DFT results

orthorhombic InBPSb (space group Pmm2); r2SCAN; atomic volume: 21 A^3/atom
GaAlB2P4 (space group Amm2), -3% biaxial strain in the (001) plane; revM06; atomic volume: 15 A^3/atom
Pt2Ag3 (space group R-3m); PBEsol; atomic volume: 16 A^3/atom
hexagonal HfTiOS (space group P63mc); HSEsol+SOC; atomic volume: 13 A^3/atom
CaAg2In (space group Fm-3m); PBEsol; atomic volume: 21 A^3/atom
orthorhombic B2NP (space group Pmc21), ε_biax = -2.4% in the (100) plane; PET-OMAD-S (machine-learned potential); atomic volume: 8 A^3/atom
PbO2 (space group C2/m), +3% uniaxial strain along [010]; r2SCAN; atomic volume: 15 A^3/atom [lab value: unstrained PbO2 (P42/mnm): volume 13.88 Å³/atom (diffraction)]
cubic SbRh3 (space group Pm-3m), ε_biax = +2.4% in the (001) plane; r2SCAN; atomic volume: 16 A^3/atom
GaPO4 (space group I-4); B1WC; atomic volume: 15 A^3/atom [lab value: GaPO4 (P3121): volume 12.60 Å³/atom (173 K, diffraction)]
hexagonal HfAgSi (space group P-6m2); mBEEF; atomic volume: 17 A^3/atom
monoclinic Ag2In (space group C2/c); r2SCAN; atomic volume: 19 A^3/atom
BaSrTiSe4 (space group P21/m); optB88-vdW; atomic volume: 31 A^3/atom
tetragonal In5P2Sb3 (space group I-4m2); PET-MAD-S 1.6 (machine-learned potential); atomic volume: 31 A^3/atom
hexagonal PtS2 (platinum disulfide) (space group P63mc); rev-vdW-DF2; atomic volume: 19 A^3/atom [lab value: PtS2 (P-3m1): volume 18.26 Å³/atom (diffraction)]
monoclinic VNbAs2P2 (space group Cm); SOGGA; atomic volume: 15 A^3/atom
ZnCd2C3N6 (space group C2/m), -1% biaxial strain in the (010) plane; optPBE-vdW; atomic volume: 13 A^3/atom
NbMn (space group Pm-3m); vdW-DF; atomic volume: 15 A^3/atom
trigonal Ga4Bi2AsSb (space group P3m1); HSE06; atomic volume: 29 A^3/atom
cubic TaVMoIr (space group F-43m); LDA; atomic volume: 15 A^3/atom
CsI2 (space group C2/m); r2SCAN; atomic volume: 56 A^3/atom
orthorhombic WTiSi (space group Pmmn); PET-MAD-S 1.6 (machine-learned potential); atomic volume: 15 A^3/atom
cubic SiN2 (space group Pa-3), ε_biax = +1.2% in the (001) plane; GFN1-xTB (tight binding); atomic volume: 8 A^3/atom
orthorhombic BaZnTe2O7 (space group Ama2), ε_biax = -2% in the (001) plane; r2SCAN; atomic volume: 14 A^3/atom [lab value: unstrained BaZnTe2O7 (Ama2): volume 14.12 Å³/atom (296 K, diffraction)]
Mg2GaPN4 (space group Pmn21); r2SCAN+D3(BJ); atomic volume: 11 A^3/atom
AlInGa2S4Se2 (space group P1), +0.8% uniaxial strain along [010]; r2SCAN; atomic volume: 24 A^3/atom
orthorhombic Mg6InAl (space group Amm2); PBEsol; atomic volume: 22 A^3/atom
orthorhombic GeSiO4 (space group Cmmm), pressurized to 4 GPa; PET-OMAD-S (machine-learned potential); atomic volume: 8 A^3/atom
monoclinic Zn2TeSe (space group Cm), ε_biax = +2.4% in the (001) plane; Stillinger-Weber (force field); atomic volume: 34 A^3/atom
orthorhombic WRu (space group Pmma); PBEsol; atomic volume: 15 A^3/atom
La2InGe (space group P4/mmm); HSE06; atomic volume: 28 A^3/atom
NaZnSO4F (space group C2/c); BEEF-vdW; atomic volume: 12 A^3/atom
AuInPd (space group F-43m); rSCAN; atomic volume: 21 A^3/atom